Computed values

Sr2SiGeH12 (space group R-3m), -1.2% biaxial strain in the (0001) plane by DD-RSH-CAM => calculated band gap 2.73 eV
Ag2Al2Sr (space group P4/nmm, no. 129) by HSE => calculated band gap 0.00 eV
CoGa5Y (space group P4/mmm, no. 123), at the lattice parameters of UCoGa5 by GGA-PBEsol => calculated band gap 0.00 eV; vs lab value: unstrained CoGa5Y (P4/mmm): band gap = 0 eV (a metal, no gap)
C3Hf2 (space group Cmcm, no. 63) by r²SCAN => calculated band gap 0.00 eV
Ce2HfO6 (space group P-3m1, no. 164) by LAK => calculated band gap 1.82 eV
Mg2Pt3Sc2 (space group R-3m, no. 166), +3% isotropic strain within the (0001) plane by HSE => calculated band gap 0.00 eV
ordered LaCo2In0.5Ga1.5 (space group P-4m2, no. 115), +0.5% strain applied along the [001] axis by r²SCAN => calculated band gap 0.00 eV
AuCl3 (space group P21/c), +1.5% biaxial strain in the (001) plane by revPBE0 => calculated band gap 3.12 eV
Cu2GeV (space group I4/mmm, no. 139), -2% strain applied along the [110] axis by r²SCAN => calculated band gap 0.00 eV
B2N5Sc3 (space group I-4m2, no. 119) by r²SCAN => calculated band gap 1.03 eV
LaRbS2 (space group P63/mmc, no. 194), at the lattice parameters of RbYbS2 by r2SCANh => calculated band gap 3.06 eV; vs lab value: LaRbS2 (R-3m): band gap = 3.84 eV (doped, band edge in photoluminescence excitation)
LuMn2Sn2 (space group I4/mmm, no. 139), (100)-plane biaxial strain: -4.5%, cell clamped out of plane by HSE (remark: not the ground state; doubtful) => calculated band gap 0.00 eV
AgS2Te (space group Pmn21, no. 31), +1% isotropic strain within the (010) plane by HSE => calculated band gap 0.00 eV
Al5Co4Pt (space group P4/mmm, no. 123), -1.6% isotropic strain within the (001) plane by r²SCAN => calculated band gap 0.00 eV
S2Se4TaTe2W3 (space group P3m1, no. 156), P3m1 ordered phase, 0% dissimilar pairs by mBEEF => calculated band gap 0.00 eV
BaP2SrZn (space group Cmc21, no. 36) by HSE => calculated band gap 1.32 eV
MgCdSeTe (space group R3m), +1% biaxial strain in the (10-10) plane by GW (G₀W₀@r2SCAN) => calculated band gap 2.05 eV
AlW8 (space group I4/mmm, no. 139) by LDA => calculated band gap 0.00 eV
USn3 (space group Pm-3m) by HSE12s (remark: not the ground state) => calculated band gap 0.00 eV; vs lab value: band gap = 0 eV (a metal, no gap)
Pt2S2Se4Ta (space group P3m1, no. 156), +1% strain applied along the [11-20] axis by HSE06+D3(BJ) => calculated band gap 0.00 eV
BrFPb (space group Cmcm, no. 63), input structure in space group P21/m by HSE => calculated band gap 3.75 eV
Ge5Se6 (space group R-3m, no. 166), at the lattice parameters of Sn5Se6 by r2SCAN+rVV10 => calculated band gap 0.00 eV
ordered Hf0.5Zr1.5MoSi2 (space group Amm2, no. 38), +2% isotropic strain within the (001) plane by HSE12 => calculated band gap 0.00 eV
β-indium monoselenide by r2SCAN+D3(BJ) => calculated band gap 0.86 eV; vs lab value: band gap = 1.34 eV (12 K, photoluminescence)